Calculations on TiNiGe half-Heusler ([111] axis strained uniaxially by +2.4%) with HSEsol yield a theoretical lowest direct bandgap of 1.688 eV, a directional harmonic mean hole mass ⟨1/mh*⟩⁻¹ of 0.720 m0, an energy relative to the unstrained structure of 7.083 meV atom⁻¹ and a uniaxial stress (tension positive) of 6.394 GPa. With TM, we obtain for wolframite-type ScTaO4 (space group P2/c, no. 13) ([010] axis strained uniaxially by +1.2%) a theoretical lowest direct bandgap of 4.228 eV. With r²SCAN, we obtain for Ba3SrNb2O9 (space group P-3m1, no. 164) ([11-20] axis strained uniaxially by -1.2%) a theoretical lowest direct bandgap of 3.528 eV. Calculations on BaSrScNbO6 (space group R3, no. 146) with GW (G0W0@r2SCAN) yield a theoretical lowest direct bandgap of 4.654 eV. With PBEsol+D3(BJ), we obtain for CH4N2O (space group Pnma) a theoretical lowest direct bandgap of 5.247 eV. Calculations on ZrO2 (space group P3121, no. 152) with HSEsol yield a theoretical lowest direct bandgap of 6.175 eV. As measured, ZrO2 (monoclinic, P21/c) has a smallest direct gap of 5.3 eV (electron energy loss spectroscopy). Calculations on ordered BeS0.5Se0.5 (space group I-42d, no. 122) (-3% equibiaxial strain in (100), other strain components zero) with PBEsol yield a theoretical lowest direct bandgap of 2.325 eV. With LDA, we obtain for CO2 (space group P42/mnm, no. 136) a theoretical lowest direct bandgap of 6.867 eV. Calculations on BaTiO3 (space group P3m1) with r²SCAN yield a theoretical lowest direct bandgap of 2.383 eV. As measured, BaTiO3 (tetragonal, P4mm) has a smallest direct gap of 3.13 eV (single crystal, 298 K, from k^2 extrapolation, optical absorption edge). With HSE06+D3(BJ), we obtain for C26H10N4S4 (space group P-1, no. 2) a theoretical lowest direct bandgap of 0.923 eV. Calculations on Hf2SnS2Se4 (space group P3m1, no. 156) (under 3 GPa) with LDA (VWN) (remark: doubtful: the gap is so narrow that the bands may be crossed or inverted) yield a theoretical lowest direct bandgap of 1.088 eV. Calculations on α-Si3N4 (space group P31c, no. 159) ([0001]–[11-20] shear strain: +1.8%) with PBEsol yield a theoretical lowest direct bandgap of 4.565 eV. As measured, unstrained Si3N4 (P31c) has an optical gap of 5.6 eV (powder, diffuse reflectance edge).